Calculated properties

Crystal  Space group  System  Theory  Remark  Result  experiment
Mn2Ag2NiO6  R3  at 2 GPa  rMS-RPBEl  -  largest single-site spin moment (m_max) 2.762 Bohr magnetons  -
NiLi2Br5  Cm  -0.8% biaxial strain in the (010) plane  HSE12  -  largest single-site spin moment (m_max) 1.145 Bohr magnetons  -
Hf2NbCr3N6  P3m1  at 5 GPa  HSEsol  -  largest single-site spin moment (m_max) 2.668 Bohr magnetons  -
NiTa2O6  P42/mnm  -  r²SCAN  -  largest single-site spin moment (m_max) 1.677 Bohr magnetons  ordered moment = 1.93 μB (for Ni, at 2 K, by neutron diffraction, on a powder)
IrRuSr8O12  R-3  -  MS0  -  largest single-site spin moment (m_max) 1.859 Bohr magnetons  -
SnHfFeLiO6  R3  on the lattice of LiFeHfTiO6  r²SCAN+rVV10  -  largest single-site spin moment (m_max) 4.041 Bohr magnetons  -
Pt3V2S4Se6  P3m1  -  HSE06+D3(BJ)  -  largest single-site spin moment (m_max) 1.366 Bohr magnetons  -
Na2Mn3Cl8  R-3m  spins up-up-down  PBEsol  -  largest single-site spin moment (m_max) 4.310 Bohr magnetons; ΔE vs. the calculation with initially parallel spins -13.89 meV per Mn atom  -
Pb4Mn  Fmmm  +1% biaxial strain in the (001) plane  PBEsol  not the ground state  largest single-site spin moment (m_max) 3.427 Bohr magnetons; E_strain 1.767 meV atom⁻¹; average of the two in-plane principal stresses (tension taken as positive) 1.091 GPa  -
ZrNiO3  R-3  -  r²SCAN  -  largest single-site spin moment (m_max) 1.672 Bohr magnetons  -
ReLi2Cl6  P-31m  on the lattice of Li2ReBr6  HSE06  -  largest single-site spin moment (m_max) 2.171 Bohr magnetons  -
VW3Se8  P-6m2  -  r²SCAN+rVV10  -  largest single-site spin moment (m_max) 1.110 Bohr magnetons  -
CrLiSe2  R-3m  -  WC  -  largest single-site spin moment (m_max) 2.781 Bohr magnetons; hole conductivity effective mass (directional harmonic mean) 1.879 m_e  -
MnNiCa3O6  R-3c  -  PBEsol  not the ground state  largest single-site spin moment (m_max) 2.590 Bohr magnetons  ordered moment = 2.2 μB (for Mn, neutron powder diffraction)
HfCo2NiO6  R3  -  PBEsol+U  doubtful: the run may have ended in a false, metastable or unconverged electronic or spin state  largest single-site spin moment (m_max) 2.471 Bohr magnetons  -
Ba2UMnS6  Fm-3m  +1.5% uniaxial strain along [110], other dimensions held  PBEsol  -  largest single-site spin moment (m_max) 3.678 Bohr magnetons; E_strain 1.679 meV atom⁻¹; applied uniaxial stress (σ > 0 for tension) 1.484 GPa  -
CoHf2N2  I4/mmm  -  HSE06  doubtful  largest single-site spin moment (m_max) 1.127 Bohr magnetons  -
Mn2CaAs2  P4/nmm  -  PBEsol+SOC  not the ground state  largest single-site spin moment (m_max) 3.684 Bohr magnetons; largest single-atom μ_orb (magnitude) 0.031 Bohr magnetons  -
ReCs2F6  P-3m1  -  PBEsol  -  largest single-site spin moment (m_max) 2.456 Bohr magnetons  -
Hf6MnAsP  P-6  spins alternating (10-10) planes  r²SCAN  doubtful  largest single-site spin moment (m_max) 1.942 Bohr magnetons  -
MoNaRbF6  P312  -  PBEsol  doubtful  largest single-site spin moment (m_max) 1.236 Bohr magnetons  -
Ti2Si2O7  C2/m  +2.25% uniaxial strain along [010]  HSE06  -  largest single-site spin moment (m_max) 0.904 Bohr magnetons  -
MnInAgTe2  I-4m2  -  GAM  -  largest single-site spin moment (m_max) 4.142 Bohr magnetons  -
CrInBF6  P1  spins parallel  PBEsol  -  largest single-site spin moment (m_max) 3.573 Bohr magnetons  -
Y2NdO4Cl  P4/mmm  -  HSE06  -  largest single-site spin moment (m_max) 2.825 Bohr magnetons  -
HfFeCu4  F-43m  -  HISS  -  largest single-site spin moment (m_max) 2.968 Bohr magnetons  -
Zr2Pr2O5S2  I4/mmm  at 7.5 GPa  HSE06  -  largest single-site spin moment (m_max) 1.900 Bohr magnetons  -
CrCu2GeSe4  I-42m  -  HSE06  -  largest single-site spin moment (m_max) 3.680 Bohr magnetons  -
CuS2C2O6F6  P-1  -0.5% uniaxial strain along [010]  r²SCAN+D3(BJ)  -  largest single-site spin moment (m_max) 0.743 Bohr magnetons; E_strain 0.157 meV atom⁻¹; applied uniaxial stress (σ > 0 for tension) -0.176 GPa  -
Ni2FeTaO6  R3  -  LAK  -  largest single-site spin moment (m_max) 4.113 Bohr magnetons  -
NiCuRb2Cl6  P-3m1  +1% biaxial strain in the (0001) plane  HSE06  -  largest single-site spin moment (m_max) 1.648 Bohr magnetons  -
Zr2TiVS8  P-3m1  -  r²SCAN+D3(BJ)+SOC  -  largest single-site spin moment (m_max) 1.309 Bohr magnetons; largest single-atom μ_orb (magnitude) 0.016 Bohr magnetons  -